{"compound": "Cu2MgSiSe4", "space_group": "I-42m", "experiment": "Cu2MgSiSe4 (Pmn21): volume 21.98 Å³/atom (293 K, diffraction)", "method": "GGA-PBEsol", "cell volume per atom [A^3/atom]": 21.6}
{"compound": "Sr39LaCu15CdO64", "space_group": "C2", "method": "r²SCAN", "ρ_calc [g/cm3]": 5.48, "E_compound − E_competing phases [meV per atom]": 45, "atomization energy per atom [eV/atom]": 4.91}
{"compound": "Pd3Pt3GeSb2", "space_group": "P-62m", "method": "DFT-LDA", "bulk modulus B0 [GPa]": 179}
{"compound": "Li2Sc2W3TeO16", "space_group": "P2", "method": "r²SCAN", "theoretical bandgap [eV]": 3.17}